[GGA-PBEsol] monoclinic Al2NP in Cm, no. 8 (remark: doubtful): average high-frequency dielectric constant = 8.377
[PBE0@PBE] trigonal Na3BrI2 in P-3m1, no. 164, +3% (0001) biaxial strain: computed band gap E_g = 5.08 eV
[HSE06@PBE] rhombohedral Ba2LaTaO6 in R-3, no. 148: computed smallest valence-to-conduction band gap at the same k-point = 5.551 eV
[GGA-PBEsol] rutile hafnium(IV) oxide in P4_2/mnm, no. 136 (remark: doubtful; without LO-TO splitting): highest phonon wavenumber at q = 0 (without LO–TO splitting) = 787 1/cm [measured: HfO2 (monoclinic, P21/c): highest zone-centre phonon 774 cm⁻¹ (highest Raman-active mode, Raman spectroscopy)]
[GGA-PBEsol] cubic ScCoTe in P-43m, no. 215 (remark: doubtful): mean density of states in a window of roughly ±0.4 eV centred on E_F = 0.610 states/eV per atom
[GGA-PBEsol] tetragonal Ti2CS2 in I4/mmm, no. 139 (remark: doubtful): mean density of states in a window of roughly ±0.2 eV centred on E_F = 0.268 states/eV per atom
[r²SCAN] orthorhombic tungsten monoboride, -1.5% uniaxial strain parallel to [001]: a-axis lattice constant = 3.174 Å, unit cell dimension b = 8.515 Å, unit-cell edge length c = 3.053 Å, crystallographic density D_x = 15.67 g/cm³, mean distance to the closest neighbouring atom = 2.080 Å, distance from boron to the closest atom in its first coordination shell = 1.844 Å [measured: WB (oC8, Cmcm): a = 3.19 Å (on the paper's own axes); unstrained WB (β, Cmcm): density 16 g/cm³]
[SevenNet-0 (machine-learned potential)] cubic Si4Ge3C in P-43m, no. 215, +3% uniaxial strain parallel to [111]: V/N = 18.6 A^3/atom
[r²SCAN] rhombohedral TaNb2N3 in R32, no. 155: V/N = 10.8 A^3/atom
[GGA-PBE] orthorhombic TaSbO5 in Pmc2_1, no. 26 (remark: doubtful: the gap is so narrow that the bands may be inverted): hole effective mass (harmonic mean over directions) = 2.203 mₑ
[GGA-PBEsol] NbZrTi2Si8 in Amm2: V/N = 14.7 A^3/atom
[SevenNet-l3i5 (machine-learned potential)] monoclinic In2PAs in Pm, no. 6: Debye temperature Θ_D from the average sound velocity = 253.7 K
[rSCAN] orthorhombic Nb3Mo3AgAl in Pmm2, no. 25, +2.4% uniaxial strain parallel to [010]: computed band gap E_g = 0.00 eV
[HSE06] rhombohedral bromide of Millon's base in R3m, no. 160, pressure: 8 GPa: computed band gap E_g = 0.00 eV
[PET-OMat-S (machine-learned potential)] monoclinic BiAlS3 in P2_1/m, no. 11: VRH shear modulus G = 23.29 GPa, polycrystalline Young's modulus (Hill) = 58.66 GPa, polycrystalline Poisson's ratio ν (Hill average) = 0.259, aggregate compressional wave velocity V_P = 3.951 km s⁻¹, speed of sound (shear waves, polycrystal) = 2.253 km s⁻¹, Debye temperature Θ_D from the average sound velocity = 258.3 K
[r²SCAN] trigonal Sn3Se2Te in P-3m1, no. 164: V/N = 28.9 A^3/atom
[GGA-PBE] tetragonal CoPtCuNi in P4mm, no. 99, fixed CoPtPdNi cell: net magnetic moment μ = 0.62 μ_B/atom
[GGA-PBE] rhombohedral Pb2ZrRuO6 in R3m, no. 160, fixed Pb2ZrSnO6 cell: mean distance to the closest neighbouring atom = 2.148 Å, average nearest-neighbor distance at the 6-coordinate Ru site = 2.045 Å
[LDA] hexagonal LaSbTe4 in P-6m2, no. 187: mean density of states in a window of roughly ±0.2 eV centred on E_F = 0.623 states/eV per atom
[GGA-PBE] orthorhombic Sr3Ca3Au2ZnHg in Amm2, no. 38: mean density of states in a window of roughly ±0.2 eV centred on E_F = 0.577 states/eV per atom
[GGA-PBE] hexagonal KNbSe2 in P6_3/mmc, no. 194, -1% (0001) biaxial strain: V/N = 22.9 A^3/atom [measured: unstrained KNbSe2 (P63/mmc): volume 22.34 Å³/atom (diffraction)]
[GGA-PBE] tetragonal NiFe in P4/mmm, no. 123: net magnetic moment μ = 1.56 μ_B/atom [measured: Fe0.5Ni0.5 (alloy, Fm-3m): saturation moment per atom 1.56 μB (single crystal, 300 K, disordered, volume magnetization)]
[GW (G0W0 from PBE)] tetragonal bismuth(III) oxychloride in P4/nmm, no. 129: computed band gap E_g = 3.56 eV [measured: band gap 3.2 eV (approximate value)]
[r²SCAN] monoclinic Ga4P2AsSb in Pm, no. 6 (remark: without LO-TO splitting): highest phonon wavenumber at q = 0 (without LO–TO splitting) = 355 1/cm
[LDA] SnO, sheet: lowest zone-center optical phonon frequency (negative if imaginary) = 96.66 1/cm
[r²SCAN] Mo2S3Se, 2D form (remark: doubtful): IP = 5.75 eV
[PBE+D3(BJ)] monoclinic diantimony trisulfide in C2/m, no. 12, +1.5% (001) biaxial strain: d_max from Sb to its first coordination shell = 2.847 Å, out-of-plane strain ε_⊥ for the (001) orientation = -1.762 %
[SevenNet-l3i5 (machine-learned potential)] rhombohedral Na2TaNbO6 in R3, no. 146, +2% (0001) biaxial strain: total energy per atom referenced to zero strain = 8.949 meV atom⁻¹, average in-plane normal stress (+ tensile, − compressive) = 5.270 GPa
[EDIP (force field)] 33R-carborundum, -2% uniaxial strain parallel to [1-100]: V/N = 10.3 A^3/atom [measured: unstrained SiC (P3m1): volume 10.34 Å³/atom (diffraction)]
[r2SCAN+rVV10] orthorhombic Mo3WTe8 in Imm2, no. 44, -2% (010) biaxial strain: a-axis lattice constant = 3.476 Å, unit cell dimension b = 28.72 Å, unit-cell edge length c = 6.020 Å, crystallographic density D_x = 8.249 g/cm³, mean distance to the closest neighbouring atom = 2.712 Å, distance from tellurium to the closest atom in its first coordination shell = 2.711 Å
[GFN1-xTB (tight binding)] MoSSe in P63mc, +0.8% uniaxial strain along [1-100] (remark: doubtful: it relaxed to a cell whose proportions differ from the given one's by over 8%): lowest zone-center optical phonon frequency (negative if imaginary) = 17.60 1/cm
[r2SCAN+D3(BJ)] trigonal MgZnO2 in P3m1, no. 156, ordered P3m1 structure with 17% unlike-atom pairs (remark: doubtful: it includes the strain energy of another functional's geometry): energy relative to the P3m1 ordering with 33% unlike pairs = 1.780 meV atom⁻¹